DFT results

Task: estimate the MS2 result for A15 Mo3Si (Pm-3n).
Answer: E_form -0.25 eV/atom
Measurements on it find a formation enthalpy of -125 kJ/mol (give or take 0.016, at 298 K, by combustion calorimetry).

Task: estimate the PET-MAD-S 1.6 (machine-learned potential) result for UBN (No. 63).
Answer: E_form -1.20 eV/atom

Q: What does rMS-RPBEl give for ordered Ba0.5Sr0.5Cd1.5Hg0.5 (No. 160) (remark: doubtful: it includes the strain energy of another functional's geometry)?
A: The E_form is -0.34 eV/atom.

Q: What does GGA-PBEsol give for NbZr3C2N2 (No. 166)?
A: The E_form is -1.39 eV/atom.

Task: estimate the r²SCAN+D3(BJ)-ATM result for Zr2Pt2GaBi (I-42d).
Answer: E_form -1.00 eV/atom

Q: What does HSE06+D3(BJ) give for a sheet of Mo2S2SeTe (Pm) (1 layer) (remark: doubtful: it includes the strain energy of another functional's geometry)?
A: The E_form is -0.62 eV/atom.

Task: estimate the PET-OMat-S (machine-learned potential) result for Mg2Cd4S2Te3Se (C2).
Answer: E_form -0.57 eV/atom

Q: What does SevenNet-l3i5 (machine-learned potential) give for MgNa4Si2Se6 (No. 5)?
A: The E_form is -0.96 eV/atom.

Q: What does HSE give for SrGeF6 (No. 225)?
A: The E_form is -3.21 eV/atom.

Task: estimate the HSE result for Zr2TaNb2Fe (C2/m) (remark: doubtful: it includes the strain energy of another functional's geometry).
Answer: E_form 0.13 eV/atom

Task: estimate the GGA-PBEsol result for Co3Fe3Cr2Mn3Si5 (No. 160) (remark: doubtful).
Answer: E_form -0.43 eV/atom

Task: estimate the GGA-PBEsol result for Cu4Hg2SnPbSe8 (Imm2).
Answer: E_form -0.20 eV/atom

Q: What does r²SCAN give for Zn4Rh2Y (No. 136)?
A: The E_form is -0.51 eV/atom.

Task: estimate the HSE result for ordered Hf0.5Zr0.5NiGe (No. 31) (remark: doubtful: it includes the strain energy of another functional's geometry).
Answer: E_form -0.85 eV/atom

Q: What does r²SCAN+SOC give for TcTl2FCl5 (No. 107)?
A: The E_form is -1.15 eV/atom.

Q: What does r²SCAN+rVV10 give for Al3Ni2Ru3Ti2 (No. 99) (remark: doubtful: it includes the strain energy of another functional's geometry)?
A: The E_form is -0.73 eV/atom.

Task: estimate the MS-PBEl result for Li12PtNi (No. 10) (remark: doubtful: it includes the strain energy of another functional's geometry).
Answer: E_form -0.05 eV/atom

Task: estimate the HSE result for Pd2LiAu4 (No. 71).
Answer: E_form -0.26 eV/atom

Q: What does r²SCAN+D3(BJ)-ATM give for TlVF2 (No. 166) (remark: doubtful: it includes the strain energy of another functional's geometry)?
A: The E_form is -2.08 eV/atom.

Q: What does r²SCAN give for Hf3GeO8 (No. 3)?
A: The E_form is -3.35 eV/atom.

Q: What does LAK give for ordered In0.5Al0.5Bi (No. 122) (remark: doubtful: it includes the strain energy of another functional's geometry)?
A: The E_form is -0.02 eV/atom.

Task: estimate the r²SCAN result for BaCuMnSe3 (Cmcm).
Answer: E_form -1.16 eV/atom

Task: estimate the rVV10 result for MoNb2ZrS8 (No. 25).
Answer: E_form -1.16 eV/atom

Q: What does PET-OMat-S (machine-learned potential) give for GaPd5Pt6 (No. 71)?
A: The E_form is -0.18 eV/atom.

Task: estimate the GGA-PBEsol result for GaV5Ge2 (No. 140).
Answer: E_form -0.40 eV/atom

Q: What does MACE-MPA-0 (machine-learned potential) give for ordered Ta0.25Nb0.75O2 (No. 71)?
A: The E_form is -2.65 eV/atom.

Q: What does HSE give for Al5Cu3NiCo (No. 99) (remark: doubtful: it includes the strain energy of another functional's geometry)?
A: The E_form is -0.40 eV/atom.

Task: estimate the r²SCAN result for NiCaBa (No. 11).
Answer: E_form -0.02 eV/atom

Task: estimate the r²SCAN result for IrAsTe (Pmn21).
Answer: E_form -0.48 eV/atom

Q: What does r²SCAN+D4 give for FrTlCl3 (Fm-3m)?
A: The E_form is -1.60 eV/atom.

Q: What does OFR2 give for Cu2Y2O5 (No. 12) (remark: doubtful: it includes the strain energy of another functional's geometry)?
A: The E_form is -2.31 eV/atom.
As measured, Cu2Y2O5 (Pna21) has a formation enthalpy of -2210 kJ/mol, or -2.545 eV/atom (powder, 298.15 K).

Task: estimate the vdW-DF3-opt1 result for InZr2 (No. 194).
Answer: E_form -0.31 eV/atom